Simulation summary

r2SCAN+rVV10 gives Sm3Hf(HO2)(SeO4)4(OH)4·3H2O (#1) an atomic volume of 11.1 Å³/atom.
r2SCAN+rVV10 predicts that Rh2Pd6ZnIn7 intermetallic (#123) has an atomic volume of 16.5 Å³/atom.
DFT (r2SCAN) predicts that K6Pt2Au(HSO3)(SO3)3Cl4 (#1) has an atomic volume of 18.9 Å³/atom.
r2SCAN+U+rVV10 predicts that the (0 0 1) surface of potassium copper oxide KCu3O4 (#123) has an ionization potential of 4.05 eV.
DFT (r2SCAN) gives the (1 0 0) surface of strontium tin ruthenium oxide Sr4Sn2RuO10 (#14) (remark: on (100), O next to Sr, H to O and Sr) a ΔE‡_diss(H2O*, r²SCAN) of 0.06 eV.
a learned potential, harmonic, on a structure that the potential relaxed and DFT didn't predicts that Ca2LaTaO6 (Pc) has a wavenumber of the lowest-lying q = 0 optical phonon computed with an ML potential (negative for an unstable mode) of 73 cm^-1, a highest zone-centre mode wavenumber from an ML force field neglecting LO/TO splitting of 765 cm^-1, a phonon ω_min over cell-doubling q (ML potential, < 0 if imaginary) of 57 cm^-1, a wavenumber of the largest imaginary mode from a machine-learned force field (written as negative, 0 if absent) of 0 cm^-1, a maximum phonon frequency (machine-learning potential) of 770 cm^-1 and a mean phonon frequency ⟨ω⟩ (MLIP) of 323 cm^-1.
r2SCAN+rVV10 gives sulvanite-type copper tantalum telluride a volumetric mass density of 7.12 g/cc, a decomposition energy (negative if stable) of -70 meV per atom and a cohesive energy of 4.14 eV per atom.
DFT-PBEsol predicts that ScGaO3 (R-3) has a heat of formation of -2.74 eV per atom.
DFT (r2SCAN) predicts that the potassium manganese telluride KMnTe2 (#119) has a net spin moment of 1.00 μ_B/atom.
DFT (r2SCAN) predicts that KNbTeO6(1 0 0) surface (#76) (remark: perhaps lowered by a distortion) has an E_surf of 1.02 J/m^2.
DFT (r2SCAN) predicts that Ti2V4Ge3C4(0001) surface (#187) has a vacuum work function of 5.56 eV.
In experiments on Pt (Fm-3m), the volume is 15.08 Å³/atom (diffraction). DFT (r2SCAN) gives platinum (no spin) an atomic volume of 15.3 Å³/atom.
DFT (r2SCAN) predicts that the (211) surface of RbMoO3 (Pm-3m) (remark: on (211), next to O and Rb) has a r2SCAN activation energy for H2 dissociation from the gas phase of 0.86 eV and a H2 dissociation TS energy (r2SCAN) of 0.86 eV.
DFT (r2SCAN) gives bismuth sulfate (#15) a rigidity modulus of 28 GPa and a Young's modulus E of 69 GPa.
r2SCAN+D4 predicts that SbTe5 (#5) has a mean specific surface energy of the Wulff polyhedron of 0.23 J/m^2 and a percentage area of the main crystallographic form in the equilibrium habit of 27 %.
r2SCAN+rVV10 predicts that Ge15Se2 (#164) has a heat of formation of -0.02 eV per atom.
r2SCAN+rVV10 predicts that GaCr8Te16 (P3m1) (remark: the magnetic order is undecided) has a highest magnetic moment on any atom of 3.25 μ_B, a magnetization of 0.00 T, a magnitude of the spin polarization at the Fermi level of 0.00 % and a lowest energy among non-FM spin configurations, referenced to FM of -3 meV per magnetic atom.
DFT (r2SCAN) gives H in an interstitial position in magnesium gallium nitride MgGa2N2 (#156) a relaxation volume of one H interstitial of 8.0 Å³ and a Δμ_tot of the cell upon incorporation of a single H atom of 0.00 μ_B.
HSEsol predicts that gallium(III) sulfide (#36) has a net spin moment of 0.00 μ_B/atom.
hybrid DFT (HSE06) gives the titanium tin oxide Ti11SnO24 (#162) a calculated bandgap energy of 3.57 eV.
r2SCAN+rVV10 gives Ti14SnV8CH3Se42 (#146) an atomic volume of 22.8 Å³/atom.
DFT (r2SCAN) gives Ba2Sr3BiCuTi5O18 (#143) a heat of formation of -2.98 eV per atom.
HSEsol predicts that Ag15Mg8GaSi8Se32 (#81) has an atomic volume of 24.7 Å³/atom.
r2SCAN, without spin-orbit coupling, averaged at 300 K, over all directions gives realgar (tetraarsenic tetrasulfide) (#14) an average effective mass of holes of 1.38 m₀.
DFT (r2SCAN) predicts that the (0001) surface of titanium gold boride Ti3Au2B4 (#164) has an E_surf of 0.91 J/m^2.
hybrid DFT (HSE06) gives Sr3As8Te3 (#11) a calculated smallest direct gap of 1.11 eV and a calculated E_g^SOC of 0.92 eV.
DFT (r2SCAN) predicts that the vanadium tungsten oxide VW4O12 (#71) has a highest magnetic moment on any atom of 2.22 μ_B, a magnetization of 0.00 T, a magnitude of the spin polarization at the Fermi level of 0.00 % and a lowest energy among non-FM spin configurations, referenced to FM of -4 meV per magnetic atom.
DFT (r2SCAN) predicts that Ge3Sb2O9 (#176) has a net spin moment of 0.00 μ_B/atom.
r2SCAN+rVV10 gives silver tantalate (#167) a calculated smallest direct gap of 2.36 eV.
DFT (r2SCAN) gives the neutral Hf vacancy in hafnium platinum aluminum germanide Hf7Pt8AlGe8 (#216) (Hf-rich) a defect formation energy of 4.47 eV.
DFT (r2SCAN) gives TiGe2O6 (#9) a rigidity modulus of 16 GPa and a Young's modulus E of 37 GPa.
hybrid DFT (HSE06) predicts that KNaNb2O6 (Amm2) has a calculated bandgap energy of 3.46 eV.